Q: What does r2SCAN give for tetragonal RuK4Ge in P4/nmm?
A: The density ρ is 1.76 g/cm³, the atomization energy per atom is 2.32 eV per atom and the D(EF) is 0.67 per eV per atom.

Task: estimate the r2SCAN result for LiBO2 in Pca21.
Answer: density ρ 2.89 g/cm³, E_compound − E_competing phases -25 meV/atom and atomization energy per atom 5.92 eV per atom
Experiment gives LiBO2 (phase not stated) a density of 2.18 g/cm³ (298 K, monoclinic).

Q: What does PBEsol give for ScHfB4 in Pmma?
A: The ρel-ph (T = 300 K, lowest-resistivity direction) is 8.18 micro-ohm cm, the ρ_max/ρ_min over crystal directions is 1.25, the phonon-limited electrical resistivity at 77 K from the Ziman formula is 0.40 micro-ohm cm, the temperature coefficient of the phonon-limited resistivity at 300 K is 0.545 % per K, the Drude transport lifetime τtr at T = 300 K is 26.0 fs and the plasma frequency (PBEsol) is 4.47 eV.

Q: What does r²SCAN+U give for LaCuO3 in C2/m?
A: The heat of formation is -2.13 eV per atom.

Q: What does r²SCAN+rVV10 give for LiInSb4 in F222?
A: The calculated electronic band gap is 0.99 eV.

Task: estimate the r2SCAN result for trigonal ordered Hf2Te0.5S0.5 in P-3m1.
Answer: ω_log (r2SCAN) 12.4 meV and λ⟨ω²⟩ 60 meV²

Task: estimate the r2SCAN result for trigonal TiYSbO6 in P312 (temperature: 300).
Answer: c-axis κ_lat at 300 K from first-principles Boltzmann transport (r²SCAN) 7.44 W/(m·K)

Task: estimate the r2SCAN result for orthorhombic RuCoSiP in Pmn21.
Answer: bulk modulus 222 GPa

Q: What does r2SCAN give for orthorhombic Al5NiTaTi in Pmm2?
A: The bulk modulus is 140 GPa.

Task: estimate the r2SCAN result for TaGeAs in Pnma.
Answer: magnetic moment 0.00 μB per atom

Q: What does r2SCAN give for rhombohedral Zr3B4N (01-15) in R-3m?
A: The E_vac − EF is 3.44 eV.

Q: What does r2SCAN give for CuAl2 in Immm?
A: The volume is 14.2 A^3/atom.
Measurements on CuAl2 (I4/mcm) find a volume of 14.96 Å³/atom (diffraction).

Q: What does r²SCAN+rVV10 give for HgGaAlSiAs4 in P-421m?
A: The density ρ is 5.61 g/cm³, the E_compound − E_competing phases is 25 meV/atom and the atomization energy per atom is 3.35 eV per atom.

Q: What does r2SCAN give for orthorhombic VBaTlO4 in Pnma?
A: The heat of formation is -2.59 eV per atom.

Q: What does r2SCAN give for orthorhombic Ti3LaCa2N6 (001) in Pmmn?
A: The surface energy per unit area is 1.05 J/m2.

Q: What does r²SCAN+rVV10 give for Heusler SnHfRu2?
A: The bulk modulus is 224 GPa.

Q: What does Boltzmann equation in r²SCAN give for monoclinic BiLaCa2Ge2O9 in P21/c (temperature: 300)?
A: The mean fractional phonon linewidth ⟨Γ/ω⟩ at T = 300 K from r²SCAN is 15.1 %.

Task: estimate the HSE06 result for orthorhombic GaSbS in Pnma (remark: with a line 91% as strong at 259 cm⁻¹).
Answer: wavenumber of the most intense infrared band calculated with HSE06 325 cm⁻¹

Q: What does r2SCAN give for monoclinic SnPd3O8 in P2/m (temperature: 300)?
A: The phonon thermal conductivity κph in the direction where it is highest, from the Boltzmann equation with r2SCAN at 300 K is 80.94 W/(m·K), the lattice contribution to the thermal conductivity at 300 K (directional average, single isotope per element, r2SCAN + BTE) is 44.86 W/(m·K), the r2SCAN BTE 4ph share of heat-carrying phonon scattering at T = 300 K is 4.4 %, the phonon mean-free-path at a normalised accumulated thermal conductivity of 0.5 at 300 K (Peierls–Boltzmann equation, r²SCAN) is 94.6 nm, the r2SCAN-BTE κl ∥ a at 300 K is 16.40 W/(m·K) and the b-axis lattice thermal conductivity at 300 K from the Boltzmann transport equation with r2SCAN is 80.94 W/(m·K).

Q: What does r²SCAN+D4 give for monoclinic TaTiTe4 in P2/m?
A: The heat of formation is -0.62 eV per atom.

Task: estimate the HSE06+D3 result for orthorhombic CuSbTeSe in Pnma.
Answer: heat of formation -0.16 eV per atom

Task: estimate the strained cells' levels (r²SCAN, without spin-orbit coupling) result for rhombohedral HfAg2O3 in R3c (temperature: 900, bands: hse06, carriers: electrons, doping: 19).
Answer: deformation potential constant E1 for electrons 4.5 eV

Task: estimate the r2SCAN result for Ca2InO(OH)3 in R3m.
Answer: volume 13.3 A^3/atom

Q: What does r2SCAN give for orthorhombic Mo3BaS6 in Amm2?
A: The volume is 22.6 A^3/atom.

Q: What does r2SCAN give for cubic Y8CP6 in Fm-3m?
A: The bulk modulus is 85 GPa.

Task: estimate the r2SCAN result for cubic Pd7PmH2 in Fm-3m.
Answer: density ρ 10.94 g/cm³, E_compound − E_competing phases 0 meV/atom and D(EF) 0.26 per eV per atom

Q: What does r²SCAN+D4 give for IrAsS in R3m?
A: The bulk modulus is 148 GPa.

Q: What does r²SCAN+U give for the (10-14) surface of O3-NaCoO2 in R-3m (no spin)?
A: The surface energy per unit area is 1.16 J/m2.

Q: What does Meep, on r²SCAN+rVV10 with the gap of HSE06 give for monoclinic Ag3PS4 in Cm?
A: The wire-grid polarizer extinction ratio at 193 nm is 33.2 dB and the wire-grid transmission for the passed polarisation at 193 nm is 27 %.

Task: estimate the r2SCAN result for MnCo3 in R-3m.
Answer: bulk modulus 173 GPa

Task: estimate the Boltzmann equation in r²SCAN+rVV10 result for tetragonal Zn2HgMg2Se5 in I-4m2.
Answer: relative coherence contribution to the lattice thermal conductivity at 300 K (dispersion-corrected r2SCAN) 4.00 %, κph anisotropy ratio (max/min, 300 K, r2SCAN-BTE) 3.38, κ_lat along the lowest-conductivity axis (T = 300 K, BTE, r²SCAN) 0.96 W/(m·K), mean phonon Γ/ω (r2SCAN+vdW, 300 K) 2.8 % and direction-averaged lattice contribution to the thermal conductivity at 300 K from Boltzmann transport theory at the r2SCAN level 2.47 W/(m·K)

Task: estimate the r²SCAN+rVV10 result for tetragonal BiLiSe2 (201) in P41212.
Answer: surface energy per unit area 0.38 J/m2